Simulation summary

triclinic KSbSe₂ in P1̄ by PBE0 → formation energy -0.78 eV/atom
B2 YCu by vdW-DF3-opt2 → formation energy -0.29 eV/atom [observed: formation enthalpy = -39 kJ/mol]
orthorhombic SrIn₂O₄ in Pnma by LAK → formation energy -2.31 eV/atom
pyrite-type MnTe₂ in Pa3̄ by r²SCAN0 → formation energy -0.62 eV/atom [observed: formation enthalpy = -125.6 kJ/mol]
GaV4S8 in F-43m by hybrid DFT (HSE06) → formation energy -1.21 eV/atom
chalcopyrite CdSiP₂ by PBE+D3 → formation energy -0.21 eV/atom [observed: formation enthalpy = -0.2819 eV/atom]
pyrite-type MnS₂ by r²SCAN+D4 → formation energy -0.76 eV/atom [observed: formation enthalpy = -223.9 kJ/mol, or -0.7735 eV/atom (298 K)]
Cs₃Bi₂Br₉ perovskite by DFT-PBE → formation energy -1.27 eV/atom
orthorhombic LaGaO₃ in Pnma by r²SCAN+D4 → formation energy -3.03 eV/atom
rock-salt PbTe in Fm-3m by hybrid DFT (HSE06) → formation energy -0.47 eV/atom [observed: formation enthalpy = -68.6 kJ/mol, or -0.355 eV/atom (altaite, 298.15 K)]
tetragonal La₄InSbS₉ in P4₁2₁2 by PBE+D3 → formation energy -1.70 eV/atom
rock salt TmAs by OFR2 → formation energy -1.68 eV/atom [observed: formation enthalpy = -72.8 kcal/mol (NaCl structure)]